Within PBEsol, Br₄Cl₂Rb₂Zr (space group #12) (+2% axial strain in the [010] direction) is found to have a mean electronic relative permittivity of 3.452 and a long-wavelength refractive index (mean over directions) of 1.858.
B₂PbS₄ (space group #97) was studied in r2SCAN, where its mean electronic relative permittivity equals 6.966, its long-wavelength refractive index (mean over directions) equals 2.639 and its birefringence (extraordinary less ordinary index) equals -0.078.
Within r2SCAN+D3(BJ)-ATM, AgSe₂Y (space group #12) is found to have a mean electronic relative permittivity of 6.955 and a long-wavelength refractive index (mean over directions) of 2.637.
MgHgS2 (space group C2/m) was studied in PBEsol, where its mean electronic relative permittivity equals 6.034 and its long-wavelength refractive index (mean over directions) equals 2.457.
Within HLE16, chalcopyrite AgAlSe₂ (+1% axial strain in the [001] direction) is found to have a mean electronic relative permittivity of 4.887 and a long-wavelength refractive index (mean over directions) of 2.211. Measurements on unstrained AgAlSe2 (chalcopyrite, I-42d) find a refractive index of 2.47.
AuO₈RbSe₂ (space group #2) was studied in PBEsol, where its mean electronic relative permittivity equals 3.324 and its long-wavelength refractive index (mean over directions) equals 1.823.
Within r2SCAN, Sr4SnTe5 (space group I4/mmm) (remark: doubtful) is found to have a mean electronic relative permittivity of 9.030 and a long-wavelength refractive index (mean over directions) of 3.005.
H₆IrPbRb (space group #156) (same cell size and shape as KPbIrH₆) was studied in LDA, where its mean electronic relative permittivity equals 5.746, its long-wavelength refractive index (mean over directions) equals 2.397 and its birefringence (extraordinary less ordinary index) equals -0.539.
Within PBEsol+D3(BJ), GaAl4N5 (space group I-4) is found to have a mean electronic relative permittivity of 4.835, a long-wavelength refractive index (mean over directions) of 2.199 and a birefringence (extraordinary less ordinary index) of 0.000.
Within PBEsol, AgGeP (space group R3m) (remark: doubtful) is found to have a mean electronic relative permittivity of 13.56 and a long-wavelength refractive index (mean over directions) of 3.683.
CdMg₂O₈Pt₂Zn (space group #44) was studied in r2SCAN+D3(BJ)-ATM, where its mean electronic relative permittivity equals 4.936 and its long-wavelength refractive index (mean over directions) equals 2.222.
Al₅InP₃Sb₃ (space group #156) was studied in AK13 (remark: doubtful), where its mean electronic relative permittivity equals 8.302 and its long-wavelength refractive index (mean over directions) equals 2.881.
Within r2SCAN, HfTi2SiC4 (space group P3m1) (-0.8% biaxial strain in the (0001) plane) (remark: doubtful) is found to have a mean electronic relative permittivity of 14.27 and a long-wavelength refractive index (mean over directions) of 3.778.
Within r2SCAN, ordered SnSe₀.₅S₁.₅ (space group #166) (biaxially strained by -1.2% in the (0001) plane) (remark: doubtful) is found to have a mean electronic relative permittivity of 6.899 and a long-wavelength refractive index (mean over directions) of 2.627.
Within PBEsol, Ba2C3 (space group Pnnm) (remark: doubtful) is found to have a mean electronic relative permittivity of 7.434 and a long-wavelength refractive index (mean over directions) of 2.727.
Within EV93, SrCaBi4O8 (space group Cm) is found to have a mean electronic relative permittivity of 4.777 and a long-wavelength refractive index (mean over directions) of 2.186.
Within r2SCAN, Al₃GaS₂Te₄ (space group #1) is found to have a mean electronic relative permittivity of 6.339 and a long-wavelength refractive index (mean over directions) of 2.518.
Within r2SCAN, Au₄BrClRb₆ (space group #139) is found to have a mean electronic relative permittivity of 4.277 and a long-wavelength refractive index (mean over directions) of 2.068.
Cl₄Cs₂Mg (space group #139) was studied in r2SCAN, where its mean electronic relative permittivity equals 2.586, its long-wavelength refractive index (mean over directions) equals 1.608 and its birefringence (extraordinary less ordinary index) equals -0.017.
Within r2SCAN, In₃N₄Y (space group #215) (remark: doubtful: two programs disagree under PBEsol) is found to have a mean electronic relative permittivity of 7.032 and a long-wavelength refractive index (mean over directions) of 2.652.
Within PBEsol, HgZn3Se4 (space group P-43m) (remark: doubtful: two programs disagree under PBEsol) is found to have a mean electronic relative permittivity of 9.050 and a long-wavelength refractive index (mean over directions) of 3.008.
ordered Na₁.₇₅Li₀.₂₅Te (space group #215) was studied in PBEsol, where its mean electronic relative permittivity equals 4.444, its long-wavelength refractive index (mean over directions) equals 2.108 and its birefringence (extraordinary less ordinary index) equals 0.000.
Ag₃S₂Se₂V (space group #35) was studied in PBEsol (remark: doubtful), where its mean electronic relative permittivity equals 6.704 and its long-wavelength refractive index (mean over directions) equals 2.589.
Within PBEsol, Cs₂MgPbTe₄ (space group #121) (remark: doubtful) is found to have a mean electronic relative permittivity of 8.468 and a long-wavelength refractive index (mean over directions) of 2.910.
Within r2SCAN+D3(BJ)-ATM, OSrTeZn (space group #186) (biaxially strained by -0.75% in the (10-10) plane) is found to have a mean electronic relative permittivity of 5.472 and a long-wavelength refractive index (mean over directions) of 2.339.
Within r2SCAN, ZnC₄H₄S₄ (space group #5) is found to have a mean electronic relative permittivity of 3.528 and a long-wavelength refractive index (mean over directions) of 1.878.
InP (space group #136) was studied in r2SCAN (remark: doubtful), where its mean electronic relative permittivity equals 8.968 and its long-wavelength refractive index (mean over directions) equals 2.995. When InP (F-43m) is measured, the electronic permittivity is 9.61 and the refractive index is 3.1 (298 K).
Within r2SCAN, Na2YScSeS3 (space group Pm) is found to have a mean electronic relative permittivity of 5.294 and a long-wavelength refractive index (mean over directions) of 2.301.
Ba3Ca3SeS5 (space group Cm) was studied in r2SCAN, where its mean electronic relative permittivity equals 4.649 and its long-wavelength refractive index (mean over directions) equals 2.156.
Within PBEsol, LiAuS (space group Cmme) is found to have a mean electronic relative permittivity of 6.887 and a long-wavelength refractive index (mean over directions) of 2.624.
AsClI₂Mg₃ (space group #6) was studied in PBEsol, where its mean electronic relative permittivity equals 4.378 and its long-wavelength refractive index (mean over directions) equals 2.092.
Within LDA, O₆Pd₂RaSr (space group #156) is found to have a mean electronic relative permittivity of 5.613 and a long-wavelength refractive index (mean over directions) of 2.369.